First-principles data

crystal	space group	system	method	remark	result	observed
C12H12S4	P2_1/c	-	r2SCAN+D3(BJ)-ATM	-	calculated Eg 1.57 eV	-
AgHg2ScSe2S2	P1	-	PET-OMAD-S (machine-learned potential)	-	Hill shear modulus 10.30 GPa; Young's modulus E in the Hill approximation 28.69 GPa; VRH Poisson's ratio 0.393; longitudinal wave speed cL in a polycrystal 3.053 km/s; polycrystalline transverse sound velocity 1.282 km/s; Debye temperature derived from elastic moduli 146.2 K	-
AlB6As7	R3	-	SOGGA	-	elastic modulus C33 292.1 GPa; elastic modulus C44 92.15 GPa; VRH Poisson's ratio 0.187; Vickers hardness HV from an empirical formula 15.30 GPa; longitudinal wave speed cL in a polycrystal 7.269 km/s; polycrystalline transverse sound velocity 4.508 km/s	-
Au3InSb2	Cmcm	[100] axis strained uniaxially by +2%	DFT (PBEsol)	-	R at 589 nm 77.39 %; refractive index n (λ = 589 nm) 1.792; Im(ñ) at 589 nm 4.890; Im(ñ) at 193 nm 1.837	-
Al5N3PAs	R3m	-	PET-MAD-S 1.6 (machine-learned potential)	-	lowest zone-centre optic mode frequency (negative when imaginary) 53.10 cm⁻¹	-
TiCuAl2	P4/mmm	-	DFT (PBEsol)	-	bulk modulus 126 GPa	-
ordered As2S1.5Te1.5	-	atomically thin sheet, in-plane εxx = εyy = -1.5%	r2SCAN meta-GGA	doubtful	CBM depth below vacuum 5.00 eV	-
Cu2SrSnSe4	I-42m	-	LAK	doubtful: it includes the strain energy of another functional's geometry	formation enthalpy -0.77 eV/atom	-
ordered Hg0.2Cd0.8S0.2Se0.8	R3m	-	PET-MAD-S 1.6 (machine-learned potential)	-	volume per atom 28.3 Å3/atom	-
Co6PdCu	Pmm2	-	DFT (PBEsol)	-	volumetric mass density 9.795 g/cm³; average nearest-neighbor distance ⟨dNN⟩ 2.431 angstrom; lattice constant a 2.534 angstrom; cell length b 8.144 angstrom; cell length c 4.301 angstrom; average Cu-site bond length (12 nearest neighbors) 2.541 angstrom	-
C5H8O3S2	P21/c	-	rVV10	doubtful	directionally averaged hole effective mass (harmonic mean) 3.808 m0	-
ordered GaTe0.5Se0.5	Ima2	-	HSE06 hybrid DFT	-	calculated Eg 0.51 eV	GaTe0.5Se0.5 (alloy, monoclinic, C2/m): band gap 1.8 eV (nanostructure, photoluminescence)